Simulation summary

| compound | symmetry | system | theory | remark | result | experiment |
|---|---|---|---|---|---|---|
| Pt3S4Sn | Pmmm | - | PBE | - | cell volume per atom 21 Å³/atom | - |
| ZrTa2Nb2N5 | R-3m | - | PET-OMat-S (machine-learned potential) | - | bulk modulus B 282 GPa | - |
| CaCN2 | R-3m | +0.5% biaxial strain in the (0001) plane | PBEsol | - | low-frequency dielectric constant 8 | - |
| In3Cl2I | P-6m2 | - | PBE | - | cell volume per atom 37 Å³/atom | - |
| AsGe2Sn | Pmm2 | at 2 GPa | LDA | - | average Fermi velocity 9.912 10⁵ m/s | - |
| AlCoO6Y2 | P-6m2 | - | PBEsol | not the ground state | cell volume per atom 12 Å³/atom | - |
| scheelite O4SrW | I41/a | at 2.5 GPa | PBEsol | - | volumetric strain -3.201 % | - |
| MoPt2-type VPt2 | Immm | +2.4% biaxial strain in the (100) plane | r2SCAN | - | cell length a 2.690 Å; lattice constant b 3.885 Å; cell length c 8.583 Å; density 16.33 g/cm^3; mean nearest-neighbor separation 2.690 Å; minimum distance from V to its nearest neighbors 2.690 Å | VPt2 (Immm): a = 2.724, b = 8.302 Å (X-ray powder diffraction, on the paper's own axes) |
| CoNi2Ru2Si10 | R3m | at 12 GPa | MACE-MPA-0 (machine-learned potential) | - | cell volume per atom 13 Å³/atom | - |
| ScInN2 | P3m1 | -2% biaxial strain in the (0001) plane | PBEsol | - | strain perpendicular to the (0001) plane 2.470 % | - |
| HfO4Te | Cmmm | - | r2SCAN | - | calculated minimum direct band gap 2.042 eV | - |
| B3Co4 | C2/c | - | r2SCAN | - | total magnetic moment per atom 0.5 Bohr magnetons per atom | - |